Computed values

Compound; Space group; Case; Functional; Cell volume per atom [A^3/atom]; expt.
WNbSe3Te; P3m1, #156; biaxially strained by +2.25% in the (0001) plane; PBE+D3(BJ); 22.3; -
body-centered cubic molybdenum; -; 10 GPa; PET-MAD-S 1.6 (machine-learned potential); 14.9; Mo (Im-3m) at ambient pressure: volume 15.58 Å³/atom (diffraction)
Sc2Tl intermetallic; P63/mmc, #194; -; PET-MAD-S 1.6 (machine-learned potential); 23.2; -
ScBN2; P-6m2, #187; -; rVV10; 14.8; -